Simulation summary

## BaBe2As2 (I4/mmm)
DFT (r2SCAN) results
V/N: 19.8 Å3/atom

## ZrAlZn (I4mm, no. 107)
PET-MAD-S 1.6 (machine-learned potential) results
V/N: 17.4 Å3/atom

## HfNi (P4/nmm, no. 129)
DFT (r2SCAN) results
V/N: 16.0 Å3/atom

## Cd4Hg3S6Se (R3m, no. 160)
GAM results
V/N: 28.1 Å3/atom

## ordered In0.25Al0.75As (Pmm2, no. 25)
DFT (PBEsol) results
V/N: 24.0 Å3/atom

## Ca2Ru4Ge2AsP (Amm2)
DFT-LDA results
V/N: 16.8 Å3/atom

## CuInSSe (I2_12_12_1, no. 24)
PET-MAD-S 1.6 (machine-learned potential) results
V/N: 22.8 Å3/atom

## AsVO4 (I4_1/amd, no. 141)
DFT (r2SCAN) results
V/N: 11.9 Å3/atom

## β-NaN3
SevenNet-0 (machine-learned potential) results
V/N: 15.3 Å3/atom

## MgPt2Si (I4/mmm)
SCAN+rVV10 results
V/N: 14.0 Å3/atom

## Pb2SnSTe2 (Cm, no. 8)
SG4 results
V/N: 29.5 Å3/atom

## TaMoS3Se (P3m1)
HSE06+D3(BJ) results
V/N: 18.0 Å3/atom

## Rh7In (Fm-3m, no. 225)
DFT (PBEsol) results
V/N: 14.1 Å3/atom

## Ag2ZnSiS4 (I-4, no. 82), -0.8% axial strain in the [110] direction
hybrid DFT (HSE06) results
V/N: 21.0 Å3/atom

## Mg5Se2Te3 (I-4m2), +1.6% uniaxial strain along [001]
DFT (PBEsol) results
V/N: 30.4 Å3/atom

## LiIn2SbTe2 (I-4m2, no. 119)
TM results
V/N: 32.9 Å3/atom

## GaAl3P2Sb2 (Cm)
HSEsol+SOC results
V/N: 24.0 Å3/atom

## Cr3N (P6_322, no. 182)
PET-OMat-S (machine-learned potential) results
V/N: 10.1 Å3/atom

## LaAu4In2 (I4/mmm)
DFT (r2SCAN) results
V/N: 21.2 Å3/atom

## Cd2HgS2Te (Cm, no. 8)
Stillinger-Weber (force field) results
V/N: 27.6 Å3/atom

## hcp Au (P6_3/mmc, no. 194), +1% axial strain in the [11-20] direction
SevenNet-0 (machine-learned potential) results
V/N: 18.2 Å3/atom
measured: unstrained Au (P63/mmc): volume = 17.77 Å³/atom (diffraction)

## Ti4ZnInO2 (P-6m2), -2.4% biaxial strain in the (10-10) plane
DFT (r2SCAN) results
V/N: 13.2 Å3/atom

## Nb4RuAlN2 (P-6m2, no. 187)
DFT (PBEsol) results
V/N: 13.7 Å3/atom

## PbHgSnS3 (P3m1, no. 156)
DFT (r2SCAN) results
V/N: 24.0 Å3/atom

## L12 CrPt3 (Pm-3m)
HSEsol results
V/N: 14.4 Å3/atom
measured: volume = 14.52 Å³/atom (diffraction)

## AlScZr2 (Pmm2, no. 25)
DFT-LDA results
V/N: 20.0 Å3/atom

## CaCu (Pm-3m, no. 221)
PET-OMat-S (machine-learned potential) results
V/N: 22.3 Å3/atom

## HfPbGe2O8 (Cmm2, no. 35)
DFT (r2SCAN) results
V/N: 11.2 Å3/atom

## TiMoAu (P4/nmm, no. 129)
DFT (PBEsol) results
V/N: 15.9 Å3/atom

## 3R-MoSe2 (R3m), +2.4% biaxial strain in the (0001) plane
r²SCAN+D3(BJ) results
V/N: 21.1 Å3/atom

## Al3B3As4Sb2 (P3m1, no. 156)
TM results
V/N: 19.5 Å3/atom

## ordered Cd0.75Hg0.25Te (P-43m, no. 215)
DFT (PBEsol) results
V/N: 34.2 Å3/atom